Q: What does PET-MAD-S 1.6 (machine-learned potential) give for triclinic AuAgLa<sub>2</sub>O<sub>4</sub> in #2 (uniaxially strained by -1% along [010])?
A: The V/N is 18.2 Å³ per atom.

Q: What does PBEsol give for Ni2C in P42/mnm (on the lattice of Ni2N)?
A: The DOS within ~0.2 eV of E<sub>F</sub> is 0.330 states/eV per atom.

Task: estimate the r2SCAN result for NbNi4Al in F-43m.
Answer: DOS within ~0.2 eV of E<sub>F</sub> 0.990 states/eV per atom, modulus of rigidity (Hill average) 89.81 GPa, VRH-averaged elastic modulus E 236.5 GPa, stiffness matrix element C11 309.0 GPa, stiffness matrix element C12 167.8 GPa and stiffness matrix element C44 105.5 GPa

Q: What does r2SCAN+D3(BJ) give for orthorhombic UO<sub>2</sub>Br in #63 (uniaxially strained by +0.8% along [100])?
A: The V/N is 20.9 Å³ per atom.
In the lab, unstrained UO2Br (Cmcm) shows a volume of 20.63 Å³/atom (diffraction).

Q: What does PBEsol give for monoclinic Ni<sub>5</sub>Co<sub>2</sub>Ru<sub>5</sub> in #12?
A: The V/N is 11.6 Å³ per atom.

Task: estimate the SCAN result for tetragonal Ni<sub>2</sub>CoRu<sub>5</sub> in #139.
Answer: DOS within ~0.2 eV of E<sub>F</sub> 1.060 states/eV per atom, spin polarization near the Fermi level 0.62 % and maximum site-projected spin moment 1.773 Bohr magnetons

Q: What does r2SCAN give for trigonal ordered Mg<sub>0.25</sub>Cd<sub>0.25</sub>Hg<sub>0.5</sub>Se in #156?
A: The lattice parameter along the a axis is 4.332 Å, the unit-cell edge length c is 28.20 Å, the density ρ is 6.189 g/cm3, the ⟨d<sub>NN</sub>⟩ is 2.639 Å, the shortest Mg–X distance (X in the first shell) is 2.577 Å and the largest Mg–ligand distance in the first coordination shell is 2.609 Å.

Task: estimate the PBEsol+DMFT result for triclinic Au<sub>3</sub>CuNi<sub>2</sub>Pt<sub>6</sub>Ir<sub>4</sub> in #1.
Answer: largest persistent d-electron local moment in the paramagnet 0.210 Bohr magnetons, largest instantaneous d-shell magnetic moment 1.053 Bohr magnetons and quasiparticle mass enhancement factor m*/m<sub>b</sub> 1.130